Simulation summary

double perovskite Ba₂MgWO₆ (Fm3̄m) by PET-OMAD-S+D3(BJ) (machine-learned potential) => cell volume per atom 12.9 A^3/atom [experiment: volume = 13.32 Å³/atom (diffraction)]
HfTa₂C₃ (I4/mmm) by PBEsol => cell volume per atom 11.3 A^3/atom
rock-salt AgBr by PBEsol => cell volume per atom 22.8 A^3/atom [experiment: volume = 24.07 Å³/atom (diffraction)]
rock-salt PbSe (Fm3̄m) by LDA => cell volume per atom 27.5 A^3/atom [experiment: volume = 28.45 Å³/atom (120 K, diffraction)]
AuIn₂ (Fm3̄m) by r²SCAN => cell volume per atom 23.7 A^3/atom [experiment: volume = 22.91 Å³/atom (diffraction)]
Ca₂AsBr (R3̄m) by PBEsol+D3 => cell volume per atom 26.5 A^3/atom
WRu₂Al (Fm3̄m) by MACE-MPA-0 (machine-learned potential) => cell volume per atom 14.2 A^3/atom
rock-salt BaTe, uniaxial strain ∥ [110]: +0.75% by PBE+D3(BJ) => cell volume per atom 42.4 A^3/atom [experiment: unstrained BaTe (Fm-3m): volume = 42.62 Å³/atom (diffraction)]
alpha-quartz SiO₂ (P3₁21) by PBEsol => cell volume per atom 12.9 A^3/atom [experiment: volume = 12.58 Å³/atom (diffraction)]
antifluorite Li₂Te by PET-OMat-S (machine-learned potential) => cell volume per atom 23.0 A^3/atom [experiment: volume = 22.93 Å³/atom (diffraction)]
wurtzite ZnS by AM05 => cell volume per atom 19.3 A^3/atom [experiment: volume = 19.81 Å³/atom (diffraction)]
Au (Fm-3m) by r²SCAN => cell volume per atom 17.5 A^3/atom [experiment: volume = 16.88 Å³/atom (293 K, diffraction)]